Calculated properties

| crystal | space group | system | theory | computed band gap [eV] | experiment |
|---|---|---|---|---|---|
| Cs2H2FBr3 | No. 42 | - | ωB97X | 9.22 | - |
| ZnRhPt2 | No. 25 | - | rSCAN | 0.00 | - |
| AgTlSTe | I212121 | - | DFT-LDA | 0.00 | - |
| Heusler GaMnCo2 | - | +1.6% strain along the [110] axis, no transverse cell relaxation | LDA+SOC | 0.00 | unstrained GaMnCo2 (Fm-3m): band gap 0 eV (a metal, no gap) |
| MgSnO3 | Cmcm | - | HSE | 3.76 | MgSnO3 (phase not stated): optical gap 3.38 eV (film, direct allowed, spray-deposited from 1:1 Mg:Sn solution, annealed at 500 C, Tauc plot) |
| AuPSeS | No. 1 | - | MS-B86bl | 0.51 | - |
| ordered AuAlS0.5Se1.5 | No. 5 | - | r2SCAN50 | 5.04 | - |
| GaAuS2 | No. 84 | with the lattice vectors of AuAlS2 | HSE | 3.71 | - |